{"compound": "rhombohedral AsSbSe2Te", "space_group": "R3m", "system": "2D sheet, layer count 3", "method": "PBE+D3(BJ)", "remark": "doubtful", "VBM depth below vacuum [eV]": 5.2}
{"compound": "hexagonal N3NbTa2", "space_group": "P-62c", "method": "PET-OMat-S (machine-learned potential)", "remark": "without LO-TO splitting", "highest Γ-point phonon frequency [cm⁻¹]": 664}
{"compound": "ilmenite NaSbO3", "space_group": "R-3", "method": "DFT (LDA)", "formation energy [eV per atom]": -1.8}
{"compound": "rhombohedral CIn2S", "space_group": "R3m", "system": "Ti incorporated on the In sublattice (TiIn) (4-fold site), site fraction 1/14", "method": "DFT-PBE", "largest on-site spin moment [μ_B]": 0.543}
{"compound": "monoclinic In3SSe2", "space_group": "Cm", "method": "PET-OMAD-S+D3(BJ) (machine-learned potential)", "remark": "without LO-TO splitting", "highest Γ-point phonon frequency [cm⁻¹]": 296}
{"compound": "β-N4Si3", "system": "(0001) facet, 5.9 Å thick", "method": "DFT-PBE", "CBM depth below vacuum [eV]": 3.9, "experiment": "N4Si3 (amorphous): electron affinity 2.1 eV"}
{"compound": "monoclinic Al4Ni3", "space_group": "C2/m", "system": "(001) facet, 13.6 Å thick", "method": "DFT-PBEsol", "mean nearest-neighbour distance [Å]": 2.379, "film thickness t from the outermost nuclear positions [Å]": 11.91, "minimum atomic pair distance r_min [Å]": 2.334}
{"compound": "hexagonal BrI2Na3", "space_group": "P-6m2", "method": "r²SCAN+D4", "remark": "doubtful: it includes the strain energy of another functional's geometry", "formation energy [eV per atom]": -1.7}
{"compound": "tetragonal S2Si", "space_group": "P42/nmc", "system": "2D sheet, layer count 3", "method": "PET-OMat-S+D3(BJ) (machine-learned potential)", "cleavage energy E_cl [J m-2]": 0.3}
{"compound": "trigonal AlGaNP", "space_group": "P3m1", "system": "(11-20) facet, 6.9 Å thick", "method": "DFT-PBEsol", "calculated minimum direct band gap [eV]": 1.504}
{"compound": "pyrargyrite (Ag3S3Sb)", "space_group": "R3c", "system": "Sn incorporated on the Sb sublattice (SnSb), site fraction 1/6", "method": "r²SCAN+D3(BJ)-ATM", "calculated maximum gap around the Fermi energy [eV]": 1.041, "calculated highest occupied to lowest unoccupied eigenvalue gap [eV]": 0.000, "experiment": "undoped Ag3S3Sb (pyrargyrite, R3c): band gap 1.8 eV"}
{"compound": "trigonal NbSSe3W", "space_group": "P3m1", "method": "vdW-DF2", "remark": "doubtful", "density of states N(E) averaged over approximately E_F ± 0.4 eV [states/eV per atom]": 0.412}
{"compound": "Hf2MoSe4Te4Zr", "system": "2D sheet", "method": "DFT-HSE06", "remark": "doubtful", "largest on-site spin moment [μ_B]": 0.499}
{"compound": "orthorhombic ordered CsCl0.75Br0.25", "space_group": "Pmmm", "system": "I incorporated on the Br sublattice (IBr), site fraction 1/4", "method": "DFT (LDA)", "calculated maximum gap around the Fermi energy [eV]": 4.229, "calculated highest occupied to lowest unoccupied eigenvalue gap [eV]": 4.229}
{"compound": "β-AlNi", "method": "PET-MAD-S 1.6 (machine-learned potential)", "volume [Å3/atom]": 12, "experiment": "volume 11.96 Å³/atom (diffraction)"}
{"compound": "orthorhombic ordered Hf0.75Ti0.25C", "space_group": "Cmmm", "system": "neutral Hf monovacancy (VHf) (site 1 of 2), 32 atoms per supercell, pure elements as reference", "method": "BLYP", "remark": "doubtful: it includes the strain energy of another functional's geometry", "ΔE_f [eV]": 8.2}
{"compound": "orthorhombic AlB2N3", "space_group": "Imm2", "system": "(100) facet, 5.5 Å thick", "method": "DFT (LDA)", "calculated E_g [eV]": 2.5}
{"compound": "PbSi5C6", "space_group": "P31m", "system": "(10-10) surface, 14.4 Å film", "method": "DFT (LDA)", "remark": "doubtful: it includes the strain energy of another functional's geometry", "E_surf [J m-2]": 2.6}
{"compound": "tetragonal Si2W", "space_group": "I4/mmm", "system": "Mo incorporated on the W sublattice (MoW), -2.4% biaxial strain in the (001) plane, 1/9 doping", "method": "DFT-PBE", "substitutional energy [eV]": -0.5}
{"compound": "ZrPt2Se3Te3", "space_group": "Cm", "method": "rev-vdW-DF2", "formation energy [eV per atom]": -0.6}
{"compound": "LaB6", "space_group": "Pm-3m", "system": "Al substituting for B, 1 in 24", "method": "r²SCAN+rVV10", "remark": "doubtful: it includes the strain energy of another functional's geometry", "substitutional energy [eV]": 3.8}
{"compound": "In2SeS", "space_group": "R3m", "system": "sheet, 3 layers", "method": "PBE0@PBE", "calculated E_g [eV]": 2.1}
{"compound": "Al4P2SbAs", "space_group": "Pm", "method": "PW91", "remark": "doubtful: it includes the strain energy of another functional's geometry", "enthalpy of mixing ΔH_mix from the R3m end members Al2PAs and Al2PSb [meV atom⁻¹]": 10.97}
{"compound": "orthorhombic As4HfIr3Rh3", "space_group": "Amm2", "method": "DFT-PBE", "density of states N(E) averaged over approximately E_F ± 0.4 eV [states/eV per atom]": 0.505}
{"compound": "Mo2Zr Laves phase", "system": "Mn incorporated on the Mo sublattice (MnMo), site fraction 1/16", "method": "DFT-PBEsol", "a [Å]": 7.493, "mean distance between the dopant and its 6 nearest neighbours [Å]": 2.596, "relative change in mean atomic volume [%]": -1.263}
{"compound": "HfTiC", "space_group": "R3m", "method": "PET-OMAD-S (machine-learned potential)", "formation energy [eV per atom]": -0.7}
{"compound": "tetragonal BiCl2F", "space_group": "P4/mmm", "method": "DFT-PBEsol", "remark": "doubtful: the cell and its end members may not have kept one structure", "enthalpy of mixing ΔH_mix from the Pm-3m end members BiF3 and BiCl3 [meV atom⁻¹]": 2.268}
{"compound": "rhombohedral C2CrTi", "space_group": "R-3m", "system": "(11-20) facet, 7.3 Å thick", "method": "RPBE", "remark": "doubtful", "density of states N(E) averaged over approximately E_F ± 0.2 eV [states/eV per atom]": 0.562}
{"compound": "orthorhombic ordered Ga0.8Al0.2Sb", "space_group": "Imm2", "method": "DFT-r2SCAN", "volume [Å3/atom]": 29}
{"compound": "TiSnSe4", "space_group": "P2/m", "system": "sheet, 4 layers", "method": "vdW-DF2", "density of states N(E) averaged over approximately E_F ± 0.2 eV [states/eV per atom]": 0.340}
{"compound": "tetragonal Pd2Sb2Y", "space_group": "P4/nmm", "system": "(100) facet, 6.7 Å thick", "method": "r²SCAN+rVV10", "density of states N(E) averaged over approximately E_F ± 0.2 eV [states/eV per atom]": 0.360}
{"compound": "ScCl3", "space_group": "R-3", "system": "sheet, 1 layer", "method": "PBE+D3(BJ)", "CBM depth below vacuum [eV]": 4.3}